First-principles data

Task: estimate the r2SCAN result for tetragonal Al5 Ta1 Ti4 [No. 123] ((001) plane strained biaxially by -1.6%).
Answer: atomic volume 15.9 Å³/atom

Task: estimate the PET-OMat-S (machine-learned potential) result for orthorhombic C2 Ti1 Zr2 [No. 71] ((001) plane strained biaxially by +2%).
Answer: atomic volume 14.9 Å³/atom

Experimentally, unstrained C5H9NO6S (P-1) has a volume of 10.08 Å³/atom (295 K, diffraction).
Task: estimate the HSE06+D3 result for triclinic C5H9NO6S [No. 2] (uniaxial strain ∥ [001]: +1.5%).
Answer: atomic volume 9.8 Å³/atom

Task: estimate the PET-OMat-S (machine-learned potential) result for tetragonal Al2 Mg1 Pt5 [No. 139].
Answer: atomic volume 15.1 Å³/atom

Task: estimate the PET-OMat-S (machine-learned potential) result for rhombohedral Gd1 P2 Y1 [No. 166] ((0001) plane strained biaxially by -1.2%).
Answer: atomic volume 22.9 Å³/atom

Q: What does r2SCAN give for rhombohedral La1 Nb1 O6 Sn2 [No. 148]?
A: The atomic volume is 15.3 Å³/atom.

Q: What does r²SCAN+rVV10 give for trigonal Pt4 S7 Se3 Sn1 [No. 156]?
A: The atomic volume is 20.3 Å³/atom.

Task: estimate the LDA result for rhombohedral ordered InAs0.875Sb0.125 [No. 146].
Answer: atomic volume 25.6 Å³/atom